Simulation summary

Within r2SCAN meta-GGA, Zr2MnNa3Se6 in C2/m is found to have a principal EFG component Vzz at the Mn site of -0.44 ×10²¹ V/m², a quadrupole asymmetry parameter for manganese of 0.16, a size of the Mn NMR quadrupolar coupling CQ of 3.48 MHz, a highest ν_NQR(Mn) of 1.04 MHz, a principal EFG component Vzz at the Zr site of -1.20 ×10²¹ V/m² and a quadrupole asymmetry parameter for zirconium of 0.02.

Ca7Ni4Si13 in P4/m was studied in r2SCAN meta-GGA, where its real part ε1 of the complex permittivity for 633 nm light equals 3.1 and its imaginary part of the dielectric function at 633 nm equals 25.

Within r2SCAN meta-GGA, ordered Cr2Ga0.5Al0.5 in P4/mmm is found to have a Fermi-level density of states of 0.17 per eV per atom.

Within r2SCAN meta-GGA, LaNiAgAl5 in Imm2 is found to have a calculated E_gap of 0.00 eV.

Within r2SCAN meta-GGA, Sn2Ga2Ag3 in P-1 is found to have a real part ε1 of the complex permittivity for 633 nm light of -24 and an imaginary part of the dielectric function at 633 nm of 18.

Within r2SCAN meta-GGA, AuMn4GeC2 in P-6m2 is found to have a net magnetic moment μ of 0.00 μB per atom.

Within r2SCAN meta-GGA, Zr3Co6P5 in Pmmn is found to have a V/N of 12.9 Å³ per atom.

Ti5C4O in C2/m was studied in r2SCAN meta-GGA, where its average QTAIM atomic volume of Ti equals 7.9 Å3, its average QTAIM atomic volume of C equals 12.6 Å3 and its average QTAIM atomic volume of O equals 11.0 Å3.

InSc2N in R-3m was studied in r2SCAN meta-GGA, where its real part ε1 of the complex permittivity for 633 nm light equals 3.4 and its imaginary part of the dielectric function at 633 nm equals 13.

Within r2SCAN meta-GGA, HfSr3Ge2O9 in P-3m1 is found to have a CBM effective mass of 0.34 m0.

Within HSE06 hybrid DFT, CeAsO3 in P21/c is found to have a calculated E_gap of 3.83 eV.

Within r2SCAN meta-GGA, ZnAg6MgBa2 in C2/m is found to have an intensity reflection coefficient at 450 nm of 64 %, an intensity reflection coefficient at 550 nm of 70 %, an intensity reflection coefficient at 633 nm of 71 % and an intensity reflection coefficient at 650 nm of 70 %.

CuRuLa3 in C2/m was studied in r2SCAN meta-GGA, where its volume-specific absorption cross-section σ_abs/V of a small sphere in H₂O (400–700 nm) equals 14 μm²/μm³ and its volume-specific absorption cross-section σ_abs/V of a small sphere in H₂O (700–1350 nm) equals 4.4 μm²/μm³.

Within r2SCAN meta-GGA, Ir2RhTi3 in Cmmm is found to have a B0 of 232 GPa.

Fe3P4O14 in P1 was studied in r2SCAN+U, where its V/N equals 13.2 Å³ per atom. When Fe3P4O14 (Pnma) is measured, the volume is 13.26 Å³/atom (293 K, diffraction).

NpCe3Ca4N8 in R-3m was studied in r2SCAN meta-GGA, where its Np-projected spin moment magnitude from a calculation with spin-orbit coupling equals 2.31 μB.

SiSe2 in P-4m2 was studied in r2SCAN+rVV10, where its formation enthalpy equals -0.44 eV atom⁻¹. Experimentally, SiSe2 (phase not stated) has a formation enthalpy of -177.6 kJ/mol (single crystal, 298.15 K, fluorine combustion calorimetry).

Ca6Ir2Au in Immm was studied in r2SCAN meta-GGA, where its avg. Bader charge (Ca) equals 1.18 e, its avg. Bader charge (Ir) equals -2.51 e and its avg. Bader charge (Au) equals -2.08 e.

Within HSE06 hybrid DFT, NpCoCs2O6 in I4/mmm is found to have a max abs(m) in Co atomic spheres of 1.72 μB.

Ga3Pt2Y in P6/mmm was studied in r2SCAN meta-GGA, where its real part ε1 of the complex permittivity for 633 nm light equals -2.3 and its imaginary part of the dielectric function at 633 nm equals 12.

Within r2SCAN meta-GGA, MnV3Hf2 in R-3m is found to have a nearest-neighbour bond length d(V–Mn) of 2.56 angstrom and a nearest-neighbour bond length d(Hf–V) of 2.99 angstrom.

Within r2SCAN+rVV10, SnCaK2Se4 in I-42m is found to have a m* of holes parallel to the (001) plane of 1.0 m0 and a m*h,∥c of 4.0 m0.

Sr2Co(OH)6 in P21/c was studied in r2SCAN+U, where its B0 equals 59 GPa.

Within r2SCAN meta-GGA, IrCuS2 in R-3m is found to have an E above hull of 51 meV atom⁻¹, a cohesive energy Ec of 4.61 eV atom⁻¹, a mass density of 7.22 g/cm³ and a DFT+SOC formation energy of -0.382 eV atom⁻¹.

Within r2SCAN+rVV10, PaBa2LiS5 in Cmc2_1 is found to have a centre of gravity of the occupied S 3p states with respect to the top of the valence band of -1.54 eV.

CaZn4Ge3 in P4/mmm was studied in r2SCAN meta-GGA (remark: metallic, and in good metals electrons carry most of the heat), where its Pugh's ratio B/G equals 2.54, its longitudinal speed of sound equals 4.29 km s⁻¹, its transverse sound velocity equals 2.18 km s⁻¹, its average sound velocity equals 2.44 km s⁻¹, its ΘD equals 275 K and its κ_min equals 0.69 W/mK.

VSn4 in Im-3m was studied in r2SCAN meta-GGA, where its V/N equals 25.6 Å³ per atom.

C11H21AlO6 in P-1 was studied in r2SCAN+rVV10, where its V/N equals 9.1 Å³ per atom.

Within r2SCAN meta-GGA, Mg2TeO5 in C2/c is found to have an elastic modulus c11 of 203 GPa, an elastic modulus c12 of 88.5 GPa, an elastic modulus c13 of 97.2 GPa, an elastic modulus c22 of 258 GPa, an elastic modulus c23 of 82.2 GPa and an elastic modulus c33 of 276 GPa.

alpha-PbO2-type magnesium dihydride was studied in r2SCAN+SOC, where its spin splitting of the valence band equals 0.00 meV, its VB spin-splitting coefficient α equals 0.00 eV Å, its spin-splitting energy ΔE (CB) equals 0.00 meV and its conduction-band spin-splitting coefficient α equals 0.00 eV Å.

Be2ZnNa2O4 in C2/m was studied in HSE06 hybrid DFT, where its calculated E_gap equals 4.20 eV.

Within r2SCAN meta-GGA, SnPdRhLaAs in P4/nmm is found to have a principal EFG component Vzz at the As site of -7.15 ×10²¹ V/m², a quadrupole asymmetry parameter for arsenic of 0.00, a size of the As NMR quadrupolar coupling CQ of 53.8 MHz and a highest ν_NQR(As) of 26.9 MHz.